{"compound": "Pb2MnO4", "space_group": "Fmm2, #42", "method": "DFT-HSE06", "narrowing of the HSE06 gap on aligning the spins [eV]": 1.08, "HSE06 gap with parallel spins [eV]": 0.00}
{"compound": "Ti6Cu2Te", "space_group": "Fmmm, #69", "method": "r2SCAN+rVV10", "formation energy [eV per atom]": -0.18}
{"compound": "Lu2TeO6", "space_group": "P321, #150", "method": "DFT-r2SCAN", "formation energy [eV per atom]": -2.75}
{"compound": "Ba4CaZr3O11", "space_group": "Amm2", "method": "DFT-r2SCAN", "magnetic moment [μB per atom]": 0.00}
{"compound": "LiNiN", "space_group": "P21/c, #14", "method": "DFT-HSE06", "calculated band gap [eV]": 1.47}
{"compound": "BaPtO3", "space_group": "P63/mmc", "method": "vdW-DF3-opt2", "volume [Å³ per atom]": 15.2}
{"compound": "KMo2O4", "space_group": "P-1, #2", "method": "r2SCAN+rVV10", "shear modulus [GPa]": 51, "Young's modulus [GPa]": 132}
{"compound": "Ti5AlSb3", "space_group": "P63/mcm", "method": "DFT-r2SCAN", "magnetic moment [μB per atom]": 0.00}
{"compound": "HBO", "space_group": "R32, #155", "method": "DFT-HSE06", "calculated least direct gap [eV]": 7.21}
{"compound": "MgV4O5", "space_group": "I4/m, #87", "method": "DFT-r2SCAN", "magnetic moment [μB per atom]": 0.00}
{"compound": "BaAgO2", "space_group": "P4/mmm, #123", "method": "DFT-r2SCAN", "formation energy [eV per atom]": -1.62}
{"compound": "RbAu2Br7", "space_group": "P-1, #2", "method": "DFT-HSE06", "calculated least direct gap [eV]": 1.59}
{"compound": "LiMgCl3", "space_group": "Cmc21, #36", "method": "DFT-PBE", "volume [Å³ per atom]": 23.7}
{"compound": "MnCoSi", "space_group": "P-62m, #189", "expt.": "MnCoSi (TiNiSi type, Pnma): ordered moment 3 μB (for Mn, approximate)", "method": "DFT-r2SCAN", "largest atomic moment [μB]": 3.33, "magnetisation [T]": 1.37, "size of the spin polarisation at Fermi level [%]": 72, "lead of parallel spins over the best other order [meV per magnetic atom]": 94.3}
{"compound": "6R-CaSi2", "space_group": "R-3m", "expt.": "formation enthalpy -151.04 kJ/mol", "method": "r2SCAN+rVV10", "formation energy [eV per atom]": -0.44}
{"compound": "Mn2FeCl6", "space_group": "Pnnm, #58", "method": "HSE06+D3", "largest atomic moment [μB]": 4.45, "magnetisation [T]": 0.00, "lead of parallel spins over the best other order [meV per magnetic atom]": -42}
{"compound": "Na5LiBi3", "space_group": "C2, #5", "method": "DFT-r2SCAN", "magnetic moment [μB per atom]": 0.00}
{"compound": "NbO(AsO4)", "space_group": "P4/n", "method": "DFT-HSE06", "calculated least direct gap [eV]": 5.07}
{"compound": "KInO2", "space_group": "I-42d, #122", "method": "DFT-HSE06", "calculated least direct gap [eV]": 3.13}
{"compound": "LuAlF6", "space_group": "Fm-3m, #225", "method": "DFT-r2SCAN", "bulk modulus [GPa]": 106}
{"compound": "Rb3FeCl5", "space_group": "Cmcm, #63", "method": "r2SCAN+U+rVV10", "density [g/cm³]": 3.25, "energy above competing phases [meV/atom]": 65}
{"compound": "GdZn2In", "space_group": "Pmma, #51", "method": "DFT-r2SCAN", "formation energy [eV per atom]": -0.39}
{"compound": "FeBPO4(OH)2", "space_group": "P3221, #154", "method": "r2SCAN+U", "formation energy [eV per atom]": -2.03}
{"compound": "Y2Mn3Co14", "space_group": "R-3m, #166", "method": "DFT-r2SCAN", "density [g/cm³]": 7.78, "cohesive energy [eV/atom]": 4.47, "states at Fermi level [per eV per atom]": 0.69}
{"compound": "LaMnNi4", "space_group": "P6/mmm, #191", "method": "DFT-PBE", "formation energy [eV per atom]": -0.23}
{"compound": "EuPtBi", "space_group": "P63/mmc, #194", "method": "DFT-r2SCAN", "largest atomic moment [μB]": 6.75, "magnetisation [T]": 0.95, "size of the spin polarisation at Fermi level [%]": 45, "lead of parallel spins over the best other order [meV per magnetic atom]": 3}
{"compound": "Rb3Co3F14", "space_group": "P-1", "method": "r2SCAN+U", "volume [Å³ per atom]": 15.0}
{"compound": "RbAu", "space_group": "Fm-3m, #225", "expt.": "RbAu (Pm-3m): volume 34.41 Å³/atom (293 K, diffraction)", "method": "DFT-PBE", "volume [Å³ per atom]": 45.3}
{"compound": "Cr2O5", "space_group": "Pmmn, #59", "method": "r2SCAN+rVV10", "formation energy [eV per atom]": -1.88}
{"compound": "CuGeSiO5", "space_group": "Imm2, #44", "method": "DFT-r2SCAN", "density [g/cm³]": 2.94, "energy above competing phases [meV/atom]": 66, "cohesive energy [eV/atom]": 5.27}
{"compound": "YFe4O6", "space_group": "R-3m, #166", "method": "r2SCAN+U", "largest atomic moment [μB]": 4.05, "magnetisation [T]": 0.00, "lead of parallel spins over the best other order [meV per magnetic atom]": -26}
{"compound": "TlCuF3", "space_group": "I4/mcm", "system": "element: Cu", "method": "PBEsol+U+V", "mean U by linear response [eV]": 8.64, "mean V to the ligands by linear response [eV]": 0.78, "d share of the valence-band top by PBEsol+U+V [%]": 1}